Computed values

Within MS-PBEl, B4N5Sc (space group No. 82) is found to have a computed minimum vertical band gap of 4.221 eV. Experiment gives O6V2Zn (C2/m) a smallest direct gap of 2.6 eV (powder, diffuse reflectance). brannerite-type O6V2Zn (space group No. 12) was studied in HSE06, where its computed minimum vertical band gap equals 3.680 eV and its directionally averaged hole effective mass (harmonic mean) equals 1.208 mₑ. Within PBE0@PBE, LaOS (space group No. 64) ((010)-plane biaxial strain: -2.4%) is found to have a computed minimum vertical band gap of 4.046 eV. Within HSE03, Hg2InLiS2Se2 (space group No. 81) ((001) in-plane biaxial strain of +2%, no out-of-plane cell relaxation) is found to have a computed minimum vertical band gap of 1.275 eV. Within HSE06, LuO3Y (space group No. 62) ((100)-plane biaxial strain: -1.5%) is found to have a computed minimum vertical band gap of 6.268 eV. CaGa2P4Sr2 (space group No. 1) (+1.5% uniaxial deformation along [100], cell otherwise fixed) was studied in PBEsol, where its computed minimum vertical band gap equals 1.110 eV. NS2 (space group P42nm) (at 4 GPa) was studied in r2SCANh, where its computed minimum vertical band gap equals 2.002 eV. AlGaIn2Se6 (space group No. 1) (+2.25% uniaxial deformation along [001], cell otherwise fixed) was studied in PBEsol0, where its computed minimum vertical band gap equals 2.533 eV. In the lab, unstrained CdO (rocksalt, Fm-3m) shows a smallest direct gap of 2.35 eV (direct optical gap). monteponite (CdO) ((001)-plane biaxial strain: +1.6%) was studied in HSE12s (remark: doubtful), where its computed minimum vertical band gap equals 2.366 eV. Within BLYP, ordered Na0.8Li0.2I (space group No. 166) ((11-20)-plane biaxial strain: -2%) is found to have a computed minimum vertical band gap of 3.985 eV. Al3Ga2InN6 (space group No. 156) ((0001)-plane biaxial strain: -2.25%) was studied in PBE0@PBE, where its computed minimum vertical band gap equals 2.870 eV. Experiment gives Ga2S3 (Cc) a band gap of 3.2 eV. hexagonal Ga2S3 was studied in r2SCAN0, where its computed minimum vertical band gap equals 3.949 eV. Experiment gives unstrained Cu2O (Pn-3m) a band gap of 2.2 eV (direct). Experiment gives unstrained Cu2O (cuprite, Pn-3m) a hole mass of 0.58 m_e. cuprite (Cu2O) (shear strain of +2.25% between the [110] and [001] directions) was studied in HSE06, where its computed minimum vertical band gap equals 1.938 eV, its directionally averaged hole effective mass (harmonic mean) equals 0.526 mₑ, its energy relative to the unstrained structure equals 0.245 meV atom⁻¹ and its shearing stress (τ) equals 0.290 GPa. HfN8Si5 (space group No. 82) ((001)-plane biaxial strain: +1%) was studied in GW (G0W0@HSE06), where its computed minimum vertical band gap equals 5.271 eV. In the lab, Ag2GeS4Zn (I-42m) shows a band gap of 2.5 eV (tetragonal). stannite Ag2GeS4Zn was studied in r2SCAN, where its computed minimum vertical band gap equals 0.999 eV. Hg3MgSTe3 (space group No. 160) was studied in M06, where its computed minimum vertical band gap equals 0.700 eV. Ca2MoSeO8 (space group I-4) (+5.4% shear strain between [110] and [001]) was studied in LMBJ, where its computed minimum vertical band gap equals 4.773 eV. Within HSE06, Ga2S2SeTeZn (space group No. 1) (+1.6% [001] uniaxial strain) is found to have a computed minimum vertical band gap of 2.513 eV, a median of the optical transition energies of 6.304 eV, an energy relative to the unstrained structure of 1.448 meV atom⁻¹ and a uniaxial normal stress (compression negative) of 1.246 GPa. Cs2Hg2Se3 (space group No. 12) was studied in PBEsol, where its computed minimum vertical band gap equals 0.273 eV. Within HSE06, Be3S4Te2Zn3 (space group No. 156) ((0001)-plane biaxial strain: -1.5%) is found to have a computed minimum vertical band gap of 2.329 eV, an energy relative to the unstrained structure of 4.602 meV atom⁻¹ and an average in-plane stress (σxx + σyy)/2 (tensile > 0) of -2.504 GPa. Within LDA, B5P2Bi2Sb (space group R3m) is found to have a computed minimum vertical band gap of 0.543 eV. Within DD-r2SCANH, C8H32N4O16P4 (space group No. 82) is found to have a computed minimum vertical band gap of 10.19 eV. ordered Sr0.5Ca0.5Te2 (space group No. 125) (+1.6% [110] uniaxial strain) was studied in HSE06, where its computed minimum vertical band gap equals 1.737 eV, its energy relative to the unstrained structure equals 2.337 meV atom⁻¹ and its uniaxial normal stress (compression negative) equals 1.431 GPa. Within optPBE-vdW, Pb2SSe7Sn6 (space group No. 8) ((010)-plane biaxial strain: -2%) is found to have a computed minimum vertical band gap of 0.684 eV. Within HSE06, CaO8P2Pb (space group No. 15) is found to have a computed minimum vertical band gap of 3.076 eV and a median of the optical transition energies of 10.88 eV. Within r2SCAN, Al3InSTe5 (space group No. 8) is found to have a computed minimum vertical band gap of 1.178 eV. ordered BaS0.5Te0.5 (space group No. 129) was studied in DD-PBE0, where its computed minimum vertical band gap equals 2.843 eV. Cl4Cs2O2U (space group No. 12) ((001)-plane biaxial strain: +1.5%) was studied in DD-RSH-CAM, where its computed minimum vertical band gap equals 7.112 eV. AlGa4In2P7 (space group No. 160) (P = 1.5 GPa) was studied in HSE06, where its computed minimum vertical band gap equals 2.162 eV. AlGa4NP4 (space group No. 160) ((0001)-plane biaxial strain: -1.5%) was studied in HSE06, where its computed minimum vertical band gap equals 0.848 eV, its energy relative to the unstrained structure equals 5.761 meV atom⁻¹ and its average in-plane stress (σxx + σyy)/2 (tensile > 0) equals -3.433 GPa. Br2GeI2Rb2 (space group No. 139) ((001) in-plane biaxial strain of +2%, no out-of-plane cell relaxation) was studied in HSE06, where its computed minimum vertical band gap equals 1.909 eV, its directionally averaged hole effective mass (harmonic mean) equals 0.260 mₑ, its energy relative to the unstrained structure equals 4.093 meV atom⁻¹ and its average in-plane stress (σxx + σyy)/2 (tensile > 0) equals 0.779 GPa. Br2ClCs3 (space group No. 164) was studied in LDA, where its computed minimum vertical band gap equals 4.347 eV.